DFT results

| Crystal | Space group | Case | Method | Remark | Result | lab value |
|---|---|---|---|---|---|---|
| layered hexagonal (held flat) Al0.83Sc0.17N with Ga on 8.33% of the cation sites | - | stress-free, one quasi-random Al36Sc8Ga4N48 cell | r2SCAN meta-GGA | - | lattice constant a 3.366 Å; lattice constant c 4.254 Å | - |
| wurtzite ZnO alloyed with Mg at 33.3% of the cation sites | - | (0001) film at +3% biaxial strain, one quasi-random Zn32Mg16O48 cell | r2SCAN meta-GGA | not checked against measurements | lattice constant a 3.344 Å; lattice constant c 4.980 Å | - |
| rutile TiO2 with 2 Bi for Ti and 1 O vacancy in 12 formula units | - | lowest arrangement found, stress-free, space group Pm, the ideal rutile cell's axes a ≤ b | r2SCAN+rVV10 | not checked against measurements; the rutile cell is partly reconstructed; the rutile cell can't hold a distortion that may lower it; its symmetry isn't settled | lattice constant a 4.646 Å; lattice constant b 4.646 Å; lattice constant c 3.152 Å; volume per formula unit 33.74 Å³; largest deviation of a cell angle from 90° 4.4 degrees | - |
| Pd2Zn | Pnma, No. 62 | axes b < a < c | r2SCAN meta-GGA | - | lattice constant a 5.348 Å; lattice constant b 4.149 Å; lattice constant c 7.749 Å | a = 5.35, b = 4.14, c = 7.65 Å (on the paper's own axes) |
| polar orthorhombic (Pca21) Hf0.5Zr0.5O2 with Gd on 3.12% of the cation sites, Sc on 3.12% of the cation sites and compensating vacancies on 1.56% of the O sites | - | stress-free, one quasi-random Hf15Zr15GdScO63 cell | HSE06 hybrid DFT | not checked against measurements | lattice constant a 5.258 Å; lattice constant b 5.054 Å; lattice constant c 5.092 Å | - |
| layered hexagonal (held flat) ZnO with Na on 25% of the cation sites and Ga on 25% of the cation sites | - | stress-free, one quasi-random Zn24Na12Ga12O48 cell | r2SCAN meta-GGA | not checked against measurements | lattice constant a 3.525 Å; lattice constant c 4.369 Å | - |
| planar-constrained hexagonal h-Al0.67Sc0.33N with 16.7% of the cations replaced by Y | - | stress-free, one quasi-random Al24Sc16Y8N48 cell | DFT-LDA | not checked against measurements | lattice constant a 3.511 Å; lattice constant c 4.417 Å | - |
| rock salt AlN with Lu on 4.17% of the cation sites | - | stress-free, one quasi-random Al46Lu2N48 cell | r2SCAN meta-GGA | not checked against measurements | lattice constant a 4.080 Å | - |
| rock-salt Al0.67Sc0.33N co-doped with 4.17 at.% Ca and 4.17 at.% Si (cation basis) | - | stress-free, one quasi-random Al28Sc16Si2Ca2N48 cell | r2SCAN meta-GGA | not checked against measurements | lattice constant a 4.253 Å | - |
| wurtzite ZnO alloyed with Be at 8.33% of the cation sites | - | (0001) film at +1% biaxial strain, one quasi-random Zn44Be4O48 cell | r2SCAN meta-GGA | not checked against measurements | lattice constant a 3.220 Å; lattice constant c 5.086 Å | - |
| polar orthorhombic (Pca21) Hf0.5Zr0.5O2 with Mg on 6.25% of the cation sites and compensating vacancies on 3.12% of the O sites | - | (001) film at +2% biaxial strain, one quasi-random Hf15Zr15Mg2O62 cell | DFT (PBEsol) | not checked against measurements | lattice constant a 5.318 Å; lattice constant b 5.141 Å; lattice constant c 5.012 Å | - |
| wurtzite Al0.67Sc0.33N with Ga on 50% of the cation sites | - | stress-free, one quasi-random Ga24Sc16Al8N48 cell | r2SCAN+rVV10 | - | lattice constant a 3.287 Å; lattice constant c 5.152 Å | - |
| polar orthorhombic (Pca21) ZrO2 with Ga on 12.5% of the cation sites and compensating vacancies on 3.12% of the O sites | - | stress-free, one quasi-random Zr28Ga4O62 cell | r2SCAN meta-GGA | not checked against measurements; the polar phase is strongly distorted | lattice constant a 5.283 Å; lattice constant b 5.054 Å; lattice constant c 5.090 Å | - |
| Ca2N | R-3m, No. 166 | - | r2SCAN meta-GGA | without dispersion, so weakly bound layers or chains may lie too far apart | lattice constant a (hexagonal axes) 3.591 Å; lattice constant c (hexagonal axes) 19.312 Å | - |
| La- and Nb-codoped o-Hf0.5Zr0.5O2 (Pca2₁), La at 12.5% and Nb at 12.5% of the cation sublattice | - | stress-free, one quasi-random Hf12Zr12La4Nb4O64 cell | DFT-LDA | not checked against measurements | lattice constant a 5.233 Å; lattice constant b 5.066 Å; lattice constant c 5.079 Å | - |
| Hf0.5Zr0.5O2 (polar orthorhombic, No. 29) doped with Ga on 6.25% of cation sites and F on 3.12% of anion sites | - | stress-free, one quasi-random Hf15Zr15Ga2O62F2 cell | DFT (PBEsol) | not checked against measurements | lattice constant a 5.254 Å; lattice constant b 5.024 Å; lattice constant c 5.050 Å | - |
| rock-salt GaN co-doped with 8.33 at.% Mg and 8.33 at.% Ti (cation basis) | - | stress-free, one quasi-random Ga40Mg4Ti4N48 cell | r2SCAN meta-GGA | not checked against measurements | lattice constant a 4.232 Å | - |
| polar orthorhombic Hf0.5Zr0.5O2 doped with 3.12% Ca (cation-site basis) with both compensating (1.56%) and uncompensated (3.12%) vacancies on the O sites | - | stress-free, one quasi-random Zr16Hf15CaO61 cell | HSE06 hybrid DFT | not checked against measurements | lattice constant a 5.233 Å; lattice constant b 5.050 Å; lattice constant c 5.085 Å | - |
| In-substituted GaN in the zinc blende structure, with an In cation site fraction of 41.7% | - | stress-free, one quasi-random Ga28In20N48 cell | DFT (PBEsol) | not checked against measurements | lattice constant a 4.698 Å | - |
| LiMg2Tl | Fm-3m | - | r2SCAN meta-GGA | the lattice has imaginary phonons at 295 K in one or more functionals | lattice constant a 6.909 Å | a = 6.837 Å (diffraction) |
| rock-salt GaN co-doped with 4.17 at.% Zn and 2.08 at.% Ta (cation basis) | - | stress-free, one quasi-random Ga45Zn2TaN48 cell | r2SCAN meta-GGA | not checked against measurements | lattice constant a 4.231 Å | - |
| polar orthorhombic (Pca21) Hf0.5Zr0.5O2 with Ti on 12.5% of the cation sites | - | (111) film at 0% biaxial strain, one quasi-random Hf14Zr14Ti4O64 cell | r2SCAN+rVV10 | not checked against measurements | lattice constant a 5.240 Å; lattice constant b 4.991 Å; lattice constant c 5.036 Å | - |
| planar-constrained hexagonal h-Al0.83Sc0.17N with 16.7% of the cations replaced by Y | - | stress-free, one quasi-random Al32Sc8Y8N48 cell | r2SCAN+rVV10 | not checked against measurements | lattice constant a 3.472 Å; lattice constant c 4.420 Å | - |
| layered hexagonal (held flat) Al0.67Sc0.33N with Mg on 2.08% of the cation sites and O on 2.08% of the anion sites | - | stress-free, one quasi-random Al31Sc16MgN47O cell | r2SCAN meta-GGA | not checked against measurements | lattice constant a 3.437 Å; lattice constant c 4.291 Å | - |
| rutile TiO2/SiO2 (110) superlattice | - | 1 and 3 cation planes in turn, stress-free, space group Pmm2, the ideal rutile cell's axes a ≤ b | DFT (PBEsol) | not checked against measurements; its symmetry isn't settled | lattice constant a 4.322 Å; lattice constant b 4.322 Å; lattice constant c 2.740 Å; volume per formula unit 25.59 Å³ | - |
| Y-substituted AlN in the zinc blende structure, with an Y cation site fraction of 4.17% | - | stress-free, one quasi-random Al46Y2N48 cell | DFT (PBEsol) | not checked against measurements | lattice constant a 4.412 Å | - |
| planar-constrained hexagonal h-Al0.67Sc0.33N with 8.33% of the cations replaced by Lu | - | stress-free, one quasi-random Al28Sc16Lu4N48 cell | DFT-LDA | not checked against measurements | lattice constant a 3.453 Å; lattice constant c 4.296 Å | - |
| polar orthorhombic (Pca21) HfO2 with Mg on 3.12% of the cation sites and compensating vacancies on 1.56% of the O sites | - | (111) film at +2% biaxial strain, one quasi-random Hf31MgO63 cell | DFT (PBEsol) | not checked against measurements | lattice constant a 5.271 Å; lattice constant b 5.060 Å; lattice constant c 5.081 Å | - |
| planar-constrained hexagonal h-AlN with 8.33% of the cations replaced by Lu | - | clamped to the wurtzite phase's (0001) plane at 0% biaxial strain, one quasi-random Al44Lu4N48 cell | r2SCAN meta-GGA | not checked against measurements | lattice constant a 3.160 Å; lattice constant c 4.494 Å | - |
| RP-phase Sr2TiO4 | - | (001) film clamped to the lattice of LaNiO3, space group I4/mmm, the ideal Ruddlesden-Popper cell's axes a ≤ b | r2SCAN+rVV10 | not checked against measurements | lattice constant a 3.806 Å; lattice constant b 3.806 Å; lattice constant c 12.710 Å; volume per formula unit 92.04 Å³; mean bond angle at the anions that join octahedra 180.0 degrees | - |
| polar orthorhombic (Pca21) Hf0.5Zr0.5O2 with Ga on 12.5% of the cation sites and compensating vacancies on 3.12% of the O sites | - | (111) film at +2% biaxial strain, one quasi-random Hf14Zr14Ga4O62 cell | DFT-LDA | not checked against measurements; the polar phase is strongly distorted | lattice constant a 5.214 Å; lattice constant b 4.995 Å; lattice constant c 5.071 Å | - |
| polar orthorhombic (Pca21) Hf0.5Zr0.5O2 with Y on 6.25% of the cation sites, compensating vacancies on 1.56% of the O sites and uncompensated vacancies on 3.12% of the O sites | - | stress-free, one quasi-random Hf15Zr15Y2O61 cell | r2SCAN meta-GGA | not checked against measurements | lattice constant a 5.276 Å; lattice constant b 5.065 Å; lattice constant c 5.092 Å | - |